{"formula": "NiCoMn", "sg": "P3m1", "xc": "DFT-PBEsol", "lattice parameter a [angstrom]": 2.430, "lattice parameter c [angstrom]": 5.979, "crystal density [g cm⁻³]": 9.368, "nearest-neighbor distance averaged over all atoms [angstrom]": 2.390, "minimum first-shell distance around Co [angstrom]": 2.370, "longest Co–neighbour distance in the first coordination sphere [angstrom]": 2.483}
{"formula": "AlLuLa2O6", "sg": "R3", "xc": "DFT-PBE", "hole effective mass mh* harmonically averaged over directions [mₑ]": 1.694}
{"formula": "ScYBN3", "sg": "Pm", "xc": "DFT-PBE", "heat of formation [eV/atom]": -1.00}
{"formula": "HfMg4N4", "sg": "P-43m", "xc": "PET-MAD-S 1.6 (machine-learned potential)", "compression modulus [GPa]": 132}
{"formula": "YAlO3", "sg": "R-3c", "case": "+0.5% biaxial strain in the (0001) plane", "xc": "PET-MAD-S 1.6 (machine-learned potential)", "atomic volume [Å³ per atom]": 10.2, "experiment": "unstrained YAlO3 (P63/mmc): volume = 12.34 Å³/atom (diffraction)"}
{"formula": "CdMnCl4", "case": "sheet, -1% uniaxial strain in its plane, at right angles to a shortest lattice vector", "xc": "DFT-PBE", "electron affinity (EA) [eV]": 4.20}
{"formula": "Ti2ZrPb3O9", "sg": "P4mm", "case": "uniaxial ε_[001] = +1%, ε⊥ = 0", "xc": "PW91", "hole effective mass mh* harmonically averaged over directions [mₑ]": 0.498}
{"formula": "CuAl", "sg": "R-3m", "xc": "DFT-PBE", "remark": "doubtful", "density of states N(E) averaged over approximately EF ± 0.2 eV [states/eV per atom]": 0.291, "mean Fermi velocity ⟨vF⟩ [10⁵ m/s]": 8.450}
{"formula": "Au", "sg": "Im-3m", "xc": "EAM (force field)", "atomic volume [Å³ per atom]": 17.3, "experiment": "Au (Fm-3m): volume = 16.96 Å³/atom (diffraction)"}
{"formula": "BiSbO4", "sg": "Cmmm", "case": "+0.8% uniaxial strain along [010]", "xc": "HSE06@PBE", "computed bandgap energy [eV]": 1.90}
{"formula": "α-Ga2O3", "sg": "R-3c", "xc": "HSE06@PBE", "computed min. direct gap [eV]": 4.615, "experiment": "smallest direct gap = 5.3 eV (α (corundum))"}
{"formula": "Zn3SeTe2", "sg": "P3m1", "case": "(0001)-plane biaxial strain: +2%", "xc": "r2SCAN+rVV10", "computed bandgap energy [eV]": 1.15}
{"formula": "GaAl4P5", "sg": "I-4", "xc": "RPBE", "computed min. direct gap [eV]": 2.174}
{"formula": "PtSnSe4", "sg": "P-3m1", "case": "(0001)-plane biaxial strain: +1.5%", "xc": "vdW-DF-cx", "density of states N(E) averaged over approximately EF ± 0.2 eV [states/eV per atom]": 0.173, "elastic strain energy [meV atom⁻¹]": 4.159, "mean in-plane stress σ∥ (positive = tensile) [GPa]": 1.706}
{"formula": "MoWS4", "sg": "P-6m2", "xc": "rev-vdW-DF2", "remark": "without LO-TO splitting", "maximum zone-center phonon frequency (no LO-TO splitting) [cm-1]": 465}
{"formula": "Ni3La4O8", "sg": "I4/mmm", "case": "(001)-plane biaxial strain: -1%", "xc": "DFT-PBE", "net spin moment [μB per atom]": 0.10}